How well do first-principles methods describe AuCN (P6mm)?

Lattice constant a. Calculations give 3.344 Å with r2SCAN+D3(BJ) and 3.55 Å with HSE06+D3. Experiment gives 3.4 Å (hexagonal).

Density. Calculations give 7.39 g/cm³ with optB86b-vdW, 7.62 g/cm³ with r2SCAN+rVV10, 7.1 g/cm³ with r²SCAN, 7.538 g/cm³ with r2SCAN+D3(BJ), 6.681 g/cm³ with HSE06+D3, 7.27 g/cm³ with rev-vdW-DF2, 6.99 g/cm³ with r2SCANh and 7.42 g/cm³ with r2SCAN+D4. Measurements give 7.14 g/cm³ (293 K), 7.2 g/cm³ (hexagonal, 298 K), 7.12 g/cm³ (298 K) and 7.122 g/cm³.

Lattice constant c. Calculations give 5.07 Å with HSE06+D3. Experiment gives 5.08 Å (hexagonal), 5.09 Å (hexagonal), 5.1 Å and 5.098 Å (powder, 10 K, neutron diffraction).